{"formula": "bismuth tantalate", "sg": "P2/c", "case": "keeping the InTaO4 lattice", "xc": "HSEsol", "computed smallest direct gap [eV]": 3.463, "experiment": "unstrained BiTaO4 (P-1): band gap = 2.77 eV (powder, UV-visible diffuse reflectance)"}
{"formula": "BaCrO4", "sg": "I41/a", "case": "-1.5% uniaxial strain along [100], other dimensions held", "xc": "LAK", "computed smallest direct gap [eV]": 2.873, "experiment": "unstrained BaCrO4 (Pnma): band gap = 2.63 eV"}
{"formula": "Mn3P", "sg": "I-4", "case": "+1.6% strain along the [001] axis, no transverse cell relaxation", "xc": "DFT-HSE06", "computed band gap [eV]": 0.0, "experiment": "unstrained Mn3P (I-4): band gap = 0 eV (a metal, no gap)"}
{"formula": "PtSCl2", "sg": "P-1", "case": "-1.2% equibiaxial strain in (100)", "xc": "vdW-DF-C09", "remark": "doubtful: it relaxed to a cell whose proportions differ from the given one's by over 8%", "computed smallest direct gap [eV]": 1.316}
{"formula": "B11 TiAu", "xc": "AM05", "volume [Å³ per atom]": 16, "experiment": "TiAu (Pm-3m): volume = 17.23 Å³/atom (diffraction)"}
{"formula": "Hg7STe6", "sg": "I-4m2", "xc": "PET-OMat-S (machine-learned potential)", "volume [Å³ per atom]": 35}
{"formula": "ordered Ta0.2Nb0.8Ru", "sg": "P2/m", "case": "under uniaxial strain of +0.8% in the [001] direction", "xc": "PET-OMat-S (machine-learned potential)", "energy relative to the unstrained cell [meV/atom]": 0.645, "uniaxial stress, positive in tension [GPa]": 1.617}
{"formula": "NbSi6C3Ge4", "sg": "R3m", "xc": "SOGGA", "remark": "doubtful: it includes the strain energy of another functional's geometry", "formation energy [eV per atom]": 0.3}
{"formula": "Heusler FeCo2Ge", "sg": "Fm-3m", "xc": "DFT-PBEsol", "net magnetic moment [μB per atom]": 1.3, "experiment": "saturation moment per atom = 1.48 μB (Heusler)"}
{"formula": "In2GaP3", "sg": "P-4m2", "xc": "DFT-PBEsol", "volume [Å³ per atom]": 24}
{"formula": "Ce2CuO4", "sg": "I4/mmm", "xc": "SevenNet-l3i5 (machine-learned potential)", "bulk modulus [GPa]": 126}
{"formula": "scheelite-type SrMoO4", "sg": "I41/a", "case": "at 8 GPa", "xc": "vdW-DF2", "volume [Å³ per atom]": 14, "experiment": "SrMoO4 (I41/a) at ambient pressure: volume = 14.64 Å³/atom (298 K, diffraction)"}
{"formula": "CaIn2Sb", "sg": "P4/mmm", "xc": "DFT-r2SCAN", "volume [Å³ per atom]": 27}
{"formula": "MgNbFeAl", "sg": "F-43m", "xc": "N12", "remark": "without LO-TO splitting", "highest zone-center phonon frequency [cm⁻¹]": 394}
{"formula": "Cu4O3", "sg": "I4_1/amd", "xc": "LAK", "net magnetic moment [μB per atom]": 0.3}
{"formula": "scandium antimonide", "sg": "P2_13", "xc": "M06-SX", "volume [Å³ per atom]": 24, "experiment": "ScSb (Fm-3m): volume = 24.87 Å³/atom (diffraction)"}
{"formula": "Sc2InSbO6", "sg": "R3", "case": "keeping the Sc2BiSbO6 lattice", "xc": "DFT-PBEsol", "shear modulus (Hill average) [GPa]": 47.40, "Young's modulus (Hill average) [GPa]": 115.8, "elastic constant C11 [GPa]": 162.2, "elastic constant C12 [GPa]": 56.35, "elastic constant C13 [GPa]": 23.46}
{"formula": "LaPt2Pb2", "sg": "P4/nmm", "xc": "PET-OMAD-S (machine-learned potential)", "lowest optical phonon at the zone centre (negative if imaginary) [cm⁻¹]": -52.03}
{"formula": "VPt4Si5", "sg": "P3m1", "case": "+2.4% equibiaxial strain in (0001)", "xc": "DFT-r2SCAN", "density of states within about 0.2 eV of the Fermi level [states/eV per atom]": 0.329, "energy relative to the unstrained cell [meV/atom]": 17.55, "mean in-plane stress, positive in tension [GPa]": 7.122}
{"formula": "Cd2Zn4S2TeSe3", "sg": "Cm", "xc": "PET-OMAD-S+D3(BJ) (machine-learned potential)", "volume [Å³ per atom]": 23}
{"formula": "Sc2GeO5", "sg": "C2/c", "xc": "DFT-r2SCAN", "volume [Å³ per atom]": 13, "experiment": "volume = 12.69 Å³/atom (diffraction)"}
{"formula": "Pb2MgCdSn2Se6", "sg": "C2", "case": "-1% biaxial strain in the (010) plane", "xc": "PET-OMat-S (machine-learned potential)", "volume [Å³ per atom]": 27}
{"formula": "Au5Zn4Ge", "sg": "P4/mmm", "case": "at 8 GPa", "xc": "DFT-HSE06", "volume [Å³ per atom]": 15}
{"formula": "InAl5Sb6", "sg": "Pm", "case": "-1% equibiaxial strain in (001)", "xc": "DFT-PBEsol", "hole mass (harmonic mean over directions) [m_e]": 0.164, "energy relative to the unstrained cell [meV/atom]": 2.065, "mean in-plane stress, positive in tension [GPa]": -1.123}